Simulation summary

Sn2Ge2SSe3 (space group I4/mmm) by GAM (remark: without LO-TO splitting) → highest zone-center phonon frequency 127 cm-1
Rb2CuNiCl6 (space group P-3m1) by PBEsol (remark: doubtful: the average over energy may be far from the value at the Fermi level itself, and can even change the other way) → density of states within about 0.2 eV of the Fermi level 0.741 states/eV per atom
Ba2AlO4 (space group I4/mmm) by LDA (remark: doubtful: it includes the strain energy of another functional's geometry) → formation energy -3.00 eV/atom
C10H8N2 (space group P21/c), +3% [001] uniaxial strain by HSE06+D3 → calculated smallest direct gap 4.221 eV
SrSi2-type barium disilicide by vdW-DF3-opt2 → volume 25.3 Å³/atom; vs experiment: BaSi2 (P-3m1): volume = 25.20 Å³/atom (diffraction)
SrMnIrAs2 (space group F222), -1.6% uniaxial strain along [001] by optPBE-vdW → density of states within about 0.4 eV of the Fermi level 0.546 states/eV per atom, largest spin moment on one atom 2.670 μB, energy relative to the unstrained cell 0.747 meV/atom, uniaxial stress, positive in tension -0.630 GPa
MnOs6Ga (space group P-6m2) by MACE-MPA-0 (machine-learned potential) → shear modulus (Hill average) 133.0 GPa, Young's modulus (Hill average) 349.8 GPa, elastic constant C11 508.8 GPa, elastic constant C12 225.1 GPa, elastic constant C13 206.7 GPa, elastic constant C33 549.6 GPa
Mg2Al (space group P21/m) by HSE06 → calculated band gap 0.00 eV
SrFeSb2O6 (space group R3) by PBEsol+DMFT → largest lasting moment of a d shell in the paramagnet 3.834 μB, largest instantaneous moment of a d shell 3.859 μB
Cu2ZnTiS4 (space group Pmn21) by HSE06 → formation energy -0.88 eV/atom
V2MoO8 (space group C2) by r2SCAN+rVV10 (remark: doubtful: it includes the strain energy of another functional's geometry) → energy relative to the Cmm2 order 1.631 meV/atom
beta-O (space group R-3m), -1% biaxial strain in the (0001) plane by rVV10 (remark: doubtful) → hole mass (harmonic mean over directions) 3.983 m_e
PbN3Br (space group P21/m) by r2SCANh → calculated smallest direct gap 3.921 eV, median energy of the optical transitions 6.177 eV
Ba2Sc2S5 (space group Ima2) by PET-OMAD-S (machine-learned potential) → shear modulus (Hill average) 21.89 GPa, Young's modulus (Hill average) 57.65 GPa, Poisson's ratio (Hill average) 0.317, longitudinal speed of sound in a polycrystal 4.734 km/s, transverse speed of sound in a polycrystal 2.452 km/s, elastic Debye temperature 273.8 K
Pb3SnHgS5 (space group R3m) by PET-OMat-S (machine-learned potential) → volume 25.5 Å³/atom
CuPt-ordered In2PAs (space group R3m) by WC (remark: doubtful: it includes the strain energy of another functional's geometry) → energy relative to the P3m1 structure -6.50 meV/atom